Calculated properties

When corundum-type vanadium sesquioxide is calculated with DFT (LDA), the B0 is 258 GPa. In the lab, it shows a bulk modulus of 173.5 GPa.
We ran OFR2 on α-titanium silicon carbide and found that its B0 is 193 GPa. Measurements on it find a bulk modulus of 190 GPa.
We ran DFT-PBEsol on Sr-122 (SrFe2As2) in I4/mmm and found that its atomic volume is 17.3 A^3/atom. In the lab, it shows a volume of 19.04 Å³/atom (diffraction).
We ran HSE06+D3 on cadmium indium sulfide (CdIn2S4) in Fd-3m and found that its cell parameter a is 10.775 Å. Experiment gives it a = 10.82 Å.
We ran r²SCANh on lanthanum sulfide (La3S4) in I-43d and found that its cell parameter a is 8.749 Å. As measured, La3S4 (I-43d) has a = 8.724 Å (single crystal, 300 K).
When Nd2Zr2O7 in Fd-3m is calculated with LAK, the cell parameter a is 10.800 Å. As measured, it has a = 10.66 Å (pyrochlore, single crystal, 6 K, neutron diffraction).
We ran HSE06+D3 on tetragonal γ-lithium aluminate and found that its computed bandgap is 6.74 eV.
We ran hybrid DFT (HSE06) on niobium tin carbide MAX phase and found that its E_form is -0.54 eV/atom.
When hafnium silicide (Hf3Si2) in P4/mbm is calculated with AM05, the atomic volume is 17.5 A^3/atom.
We ran r²SCAN0 on K3Ta2AsSe11 in Cc and found that its atomic volume is 28.8 A^3/atom. In experiments on it, the volume is 27.78 Å³/atom (diffraction).
When potassium copper thorium sulfide (K3Cu3Th2S7) in Cmcm is calculated with DFT (LDA), the cell parameter a is 3.961 Å, the b-axis length is 13.663 Å and the lattice parameter c is 24.161 Å.
When ytterbium iron oxide (YbFe2O4) in R-3m is calculated with DFT-PBEsol, the Yb spin magnetic moment ms is 0.39 Bohr magnetons, the Fe spin magnetic moment ms is 3.23 Bohr magnetons and the O spin magnetic moment ms is 0.16 Bohr magnetons.
We ran DFT (LDA) on CuAl2-type diiron boride and found that its cell parameter a is 4.929 Å and its lattice parameter c is 4.066 Å. In experiments on it, a = 5.11 Å (body-centered tetragonal).
We ran DFT (r2SCAN) on delta-Y2S3 in P21/m and found that its computed Eg (direct) is 1.89 eV. Experimentally, Y2S3 (P21/m) has a band gap of 2.58 eV (monoclinic).
When hafnium nickel tin half-Heusler is calculated with vdW-DF-cx, the atomic volume is 18.4 A^3/atom. In the lab, it shows a volume of 18.77 Å³/atom (diffraction).
When HoRh in Pm-3m is calculated with vdW-DF2 (remark: 4f moments left out), the total magnetic moment per atom is 0.00 μB per atom.
When Li2PbGeS4 in I-42m is calculated with DFT (r2SCAN), the cell parameter a is 6.523 Å and the lattice parameter c is 7.871 Å. When it is measured, a = 6.522, c = 7.76 Å.
When tetradymite-type Sb2Te2Se is calculated with RPBE (remark: it relaxed far from the starting structure), the E_form is -0.18 eV/atom.
We ran optB88-vdW on monticellite (calcium magnesium orthosilicate) and found that its B0 is 107 GPa. When it is measured, the bulk modulus is 113 GPa (monticellite, single crystal, pressure derivative assumed 4, static compression XRD).
When hexagonal sodium antimonide is calculated with DFT-PBE, the atomic volume is 29.8 A^3/atom. Experiment gives it a volume of 29.48 Å³/atom (diffraction).
We ran PBE+U on sanmartinite (zinc tungstate) and found that its vL is 5.05 km s⁻¹, its transverse sound velocity is 2.42 km s⁻¹ and its Debye temperature is 354 K.
We ran MS2 on yttrium aluminum garnet (YAG) and found that its atomic volume is 10.8 A^3/atom. Experimentally, it has a volume of 10.82 Å³/atom (296 K, diffraction).
We ran r²SCAN0 on Bi2CdS4 in C2/m and found that its E_form is -0.52 eV/atom.
We ran hybrid DFT (HSE06) on TeCl4 in C2/c (remark: it relaxed far from the starting structure) and found that its atomic volume is 39.3 A^3/atom. As measured, TeCl4 (C2/c) has a volume of 29.59 Å³/atom (173 K, diffraction).